First-principles data

MnNi2Al3 in P4/mmm | TM (remark: doubtful) | net spin moment 0.4 Bohr magnetons per atom
C15 NpIr2 | r2SCAN | net spin moment 1.2 Bohr magnetons per atom
tetragonal RhAu in I4_1/amd | optPBE-vdW | net spin moment 0.5 Bohr magnetons per atom
tetragonal BaYMn2O6 in P4/mmm | r2SCAN | net spin moment 0.7 Bohr magnetons per atom
tetragonal NpRh2Ge2 in I4/mmm | HISS | net spin moment 0.9 Bohr magnetons per atom
hexagonal FeCo3Ni3 in P6_3/m, -1.2% biaxial strain in the (0001) plane | HSE06 | net spin moment 1.5 Bohr magnetons per atom
D022 VPt3 in I4/mmm, -3% uniaxial strain along [001] | MS2 | net spin moment 0.3 Bohr magnetons per atom; vs expt.: unstrained VPt3 (I4/mmm): saturation moment per atom = 0.025 μB (4.2 K, high-field magnetization to 150 kOe)
tetragonal IrCo2Pt2 in P4/n, on the lattice of IrCo2Ni2 | BEEF-vdW | net spin moment 0.6 Bohr magnetons per atom
Ta4Ru3Co in I4/mmm | PBEsol | net spin moment 0.1 Bohr magnetons per atom
tetragonal Ba2FeO5 in I4mm, spins up-up-down | SOGGA | net spin moment 0.1 Bohr magnetons per atom
tetragonal CrCo2PdN in P4/mmm, +2.4% uniaxial strain along [001] | PBEsol+SOC | net spin moment 1.0 Bohr magnetons per atom
tetragonal SrCuMnGe2 in I-4m2, +1% uniaxial strain along [001] | LDA | net spin moment 0.6 Bohr magnetons per atom
trigonal Mn3Fe2Ni in P3m1 | PBEsol | net spin moment 0.4 Bohr magnetons per atom
rhombohedral MnGeTe3 in R-3, spins ferromagnetic | LDA | net spin moment 0.6 Bohr magnetons per atom
monoclinic Cs2PuO2F4 in C2/m | TASK | net spin moment 0.2 Bohr magnetons per atom
rhombohedral SmMgPO in R-3m | HSE06 | net spin moment 1.2 Bohr magnetons per atom
orthorhombic Rh5Ni3 in Cmmm | r2SCAN | net spin moment 0.7 Bohr magnetons per atom
rhombohedral Ag2MnWO6 in R3 | PBE0-1/3 | net spin moment 0.3 Bohr magnetons per atom
tetragonal VMn2Ge in P4/mmm, -2.4% biaxial strain in the (100) plane | PBEsol | net spin moment 0.2 Bohr magnetons per atom
NpSeO5, sheet | SOGGA | net spin moment 0.1 Bohr magnetons per atom
tetragonal Mn3FeCo4 in P4/mmm | PBEsol+SOC | net spin moment 2.1 Bohr magnetons per atom
trigonal Sr3MgFe2O9 in P3m1 | r2SCAN | net spin moment 0.0 Bohr magnetons per atom
tetragonal FePd4Zn in P4/mmm, +2.4% shear strain between [110] and [001] | r2SCAN (remark: not the ground state) | net spin moment 0.0 Bohr magnetons per atom
double perovskite LiLa2RuO6, +2.4% biaxial strain in the (001) plane | r2SCAN+rVV10 | net spin moment 0.3 Bohr magnetons per atom
orthorhombic Ca3Fe2CuO8 in Pmmm | PBEsol | net spin moment 0.5 Bohr magnetons per atom
rhombohedral Co4NiCu3 in R-3m, -0.5% biaxial strain in the (10-10) plane | PBEsol | net spin moment 0.9 Bohr magnetons per atom
cubic nickel trifluoride in Pm-3m | SOGGA (remark: doubtful) | net spin moment 0.1 Bohr magnetons per atom
tetragonal Fe6Pt3PdNi2 in P4/mmm | HSE12s | net spin moment 1.9 Bohr magnetons per atom
Ru5CoNi2 in I4/mmm, at 16 GPa | r2SCAN+SOC | net spin moment 0.3 Bohr magnetons per atom
orthorhombic Mn5In in Cmmm, +2% uniaxial strain along [010] | BEEF-vdW | net spin moment 0.6 Bohr magnetons per atom
RuCo2GeSi2 in Amm2, +1% uniaxial strain along [001] | r2SCAN | net spin moment 0.3 Bohr magnetons per atom
HfVNi4Si4 in Cmmm, on the lattice of HfZrNi4Si4 | PBEsol | net spin moment 0.1 Bohr magnetons per atom